Simulation summary

WC predicts that HgCoTi4 (space group P4/mmm) has a magnetic moment of 0.05 Bohr magnetons per atom.
DFT-r2SCAN gives SrPb4Te5 (space group R-3m) a volume per atom of 35.6 A^3/atom.
DFT-HSE06 gives PdAs2F12 (space group P-1) a theoretical Eg of 2.85 eV.
DFT-PBEsol predicts that OsCaSrH6 (space group F-43m) has a Hill-averaged shear modulus GH of 36.24 GPa, a Hill-averaged Young's modulus of 90.01 GPa, an elastic tensor component C11 of 117.8 GPa, an elastic tensor component C12 of 28.32 GPa and an elastic tensor component C44 of 31.46 GPa.
DFT-HSE06 predicts that La4N2O3 (space group C2/m) (+2.4% biaxial strain in the (001) plane, other dimensions held) has a theoretical Eg of 2.84 eV.
DFT-PBEsol gives Mg5HgS4Se2 (space group P3m1) (-3% biaxial strain in the (11-20) plane) an electron effective mass m* of 0.20 m_e.
DFT (LDA) gives HfN (space group P63/mmc) (-0.75% uniaxial strain along [0001]) an average DOS within approximately ±0.2 eV of the Fermi level of 0.256 states/eV per atom.
N12 gives CaLaCu2Si4 (space group Amm2) a heat of formation of -0.57 eV/atom.
PBEsol+SOC predicts that ZrFe4Hf (space group F-43m) has an average DOS within approximately ±0.2 eV of the Fermi level of 0.744 states/eV per atom, a largest local magnetic moment (spin contribution) of 1.907 μB and a magnitude of the largest atomic orbital magnetic moment of 0.050 μB.
PET-OMat-S (machine-learned potential) predicts that ZnFeGe2O6 (space group R3) has a lowest zone-center optical phonon frequency (negative if imaginary) of 112.3 cm^-1.
vdW-DF-cx gives Sb (space group C2/m) a volume per atom of 30.4 A^3/atom. Measurements on Sb (R-3m) find a volume of 29.99 Å³/atom (78 K, diffraction).
DFT-r2SCAN gives Ag2PdSe (space group Cmcm) (-2.25% (001) biaxial strain) a maximum distance from Pd to its first-shell neighbors of 2.430 Å and an εzz (z normal to the (001) plane) of 3.746 %.